Calculated properties

Formula & Symmetry & Case & Theory & Remark & Result & observed \\
\hline
thortveitite-type magnesium pyroarsenate & C2/m & +2% strain applied along the [100] axis & r²SCAN & - & electron effective mass 0.41 electron masses & - \\
Fe1 O8 Pb4 Ta1 & Cmmm & - & SevenNet-l3i5 (machine-learned potential) & - & lowest optical phonon at the zone centre (negative if imaginary) -125.8 cm⁻¹ & - \\
Ca2 Co1 Fe1 O6 & Fm-3m & - & PET-OMat-S (machine-learned potential) & - & lowest optical phonon at the zone centre (negative if imaginary) -186.0 cm⁻¹ & - \\
Al1 B3 Ga1 N5 & R3m & -1.5% biaxial strain parallel to (11-20) & PET-OMat-S (machine-learned potential) & - & volume 7.8 Å³ per atom & - \\
GeS (germanium monosulfide) & - & two-dimensional crystal & GGA-PBEsol & - & ionization energy 4.54 eV & - \\
Cd1 Mg1 O8 Sc4 & F-43m & - & GGA-PBEsol & - & static dielectric constant 15.7 & - \\
BaCoSnTe4 & I-4 & - & GGA-PBE & - & calculated band gap 0.00 eV & - \\
N3 Nb2 Ta1 & P-6m2 & +1% strain applied along the [11-20] axis & GGA-PBEsol & - & lattice constant c 8.577 Å; density 10.57 g/cm³; mean distance to the nearest neighbour 2.211 Å; shortest distance from Ta to its first shell of neighbours 2.210 Å; longest distance from Ta to its first shell of neighbours 2.219 Å; mean transverse strain -0.227 % & - \\
KNbS3 & R3m & - & GGA-PBE & - & calculated smallest direct gap 1.370 eV & - \\
Sb1 Se4 V1 & P-6m2 & +1% [11-20] uniaxial strain, lateral dimensions fixed & PBE+D3(BJ) & - & magnetic moment 0.15 μB per atom & - \\
C2 Ge1 Si1 & P3m1 & P3m1 atomic arrangement with 38% mixed pairs & PET-MAD-S 1.6 (machine-learned potential) & - & volume 11.1 Å³ per atom & - \\
Al1 N8 Sc1 Y6 & C2/m & - & DFT-LDA & - & volume 12.9 Å³ per atom & - \\
BaHfFe2Si2 & P4mm & +0.8% biaxial strain in the (100) plane & GGA-PBE & - & volume 20.8 Å³ per atom & - \\
NaBiTi2O6 & P4mm & - & r²SCAN & doubtful & electron effective mass 1.01 electron masses & - \\
KBeSb & P63mc & - & GGA-PBEsol & - & electron effective mass 0.25 electron masses & - \\
gamma-Si3N4 & Fd-3m & - & GGA-PBEsol & - & energy relative to the P63/m structure 78.26 meV/atom & - \\
HfSiO4 (hafnium silicate) & F-43m & -3.6% [111] uniaxial strain, lateral dimensions fixed & HSE06@PBE & - & calculated smallest direct gap 6.418 eV & - \\
TaSbO5 & I4mm & at 5 GPa & PET-MAD-S 1.6 (machine-learned potential) & - & volume 17.6 Å³ per atom & - \\
O4 Si1 Sn1 & Cmmm & - & RPBE+U & - & electron effective mass 0.25 electron masses & - \\
Hf1 N2 Zr1 & Pmmn & +1% biaxial strain parallel to (001) & r²SCAN & - & energy relative to the unstrained cell 4.151 meV/atom; mean in-plane stress, positive in tension 5.744 GPa & - \\
rutile titanium dioxide & - & +2% [001] uniaxial strain, lateral dimensions fixed & GGA-PBE & - & calculated band gap 1.76 eV & unstrained TiO2 (rutile, P42/mnm): band gap = 3.02 eV (indirect) \\
2H delafossite silver indium oxide & - & -3% biaxial strain parallel to (0001), zero out-of-plane strain & DFT-LDA & without LO-TO splitting & highest zone-center phonon 713 cm⁻¹ & unstrained AgInO2 (3-layer polytype, R-3m): highest zone-centre phonon = 614 cm⁻¹ (powder, Raman) \\
cubic barium zirconate & - & - & GGA-PBE & doubtful & static dielectric constant 78.3 & static permittivity = 40 (cubic perovskite, ceramic, 10 K, dielectric spectroscopy) \\
La3 Sn1 & Pm-3m & - & PBE+D3(BJ) & - & bulk modulus 47 GPa & - \\